We ran SevenNet-l3i5 (machine-learned potential) on Ba2BiNbO6 (Pmm2) (remark: without LO-TO splitting) and found that its top zone-centre optical mode is 728 1/cm.
We ran PBE on a 2D slab of lithium tetrachloroaluminate (on the lattice of LiGaCl4) (remark: without LO-TO splitting) and found that its top zone-centre optical mode is 475 1/cm.
When NbLi<sub>6</sub>AsO<sub>8</sub> (P2) is calculated with SevenNet-l3i5 (machine-learned potential) (remark: without LO-TO splitting), the top zone-centre optical mode is 761 1/cm.
When NbZrC2 (P4/mmm) is calculated with PBEsol (remark: without LO-TO splitting), the top zone-centre optical mode is 629 1/cm.
When rutile tin dioxide is calculated with PET-MAD-S 1.6 (machine-learned potential) (remark: without LO-TO splitting), the top zone-centre optical mode is 760 1/cm. In experiments on it, the highest zone-centre phonon is 779.2 cm⁻¹ (rutile, powder, Raman).
We ran PBEsol on rock-salt lead sulfide (remark: without LO-TO splitting) and found that its top zone-centre optical mode is 75 1/cm. As measured, PbS (Fm-3m) has a highest zone-centre phonon of 65 cm⁻¹ (at 300 K).
When ZnHgMgO<sub>3</sub> (P3m1) is calculated with revPBE (remark: without LO-TO splitting), the top zone-centre optical mode is 567 1/cm.
When Mo<sub>3</sub>Ta<sub>3</sub>C<sub>4</sub> (P3m1) is calculated with PET-OMat-S (machine-learned potential) (remark: without LO-TO splitting), the top zone-centre optical mode is 664 1/cm.
We ran MACE-MPA-0 (machine-learned potential) on KMoIn2F6 (Fm-3m) (remark: without LO-TO splitting) and found that its top zone-centre optical mode is 508 1/cm.
When TaNbIr2 (P4/mmm) (-1.6% biaxial strain in the (001) plane) is calculated with MACE-MPA-0 (machine-learned potential) (remark: without LO-TO splitting), the top zone-centre optical mode is 200 1/cm.
When InLiOTe (Pmm2) is calculated with r2SCAN (remark: doubtful: it relaxed to a cell whose proportions differ from the given one's by over 8%; without LO-TO splitting), the top zone-centre optical mode is 439 1/cm.
We ran PET-OMat-S (machine-learned potential) on SnSi4Ge5 (Cm) (remark: without LO-TO splitting) and found that its top zone-centre optical mode is 452 1/cm.
When Sc2NbSbO8 (Cm) is calculated with MACE-MPA-0 (machine-learned potential) (remark: without LO-TO splitting), the top zone-centre optical mode is 835 1/cm.
When NbYPb<sub>2</sub>O<sub>6</sub> (Fm-3m) is calculated with MACE-MPA-0 (machine-learned potential) (remark: without LO-TO splitting), the top zone-centre optical mode is 805 1/cm.
When tetragonal lanthanum oxychloride is calculated with PET-OMat-S+D3(BJ) (machine-learned potential) (remark: without LO-TO splitting), the top zone-centre optical mode is 456 1/cm.
When GeSi<sub>3</sub> (R3m) (+0.75% biaxial strain in the (0001) plane) is calculated with GFN1-xTB (tight binding) (remark: without LO-TO splitting), the top zone-centre optical mode is 431 1/cm. When Si0.75Ge0.25 (diamond-type random alloy, Fd-3m) is measured, the highest zone-centre phonon is 502 cm⁻¹ (film, 300 K, Raman scattering).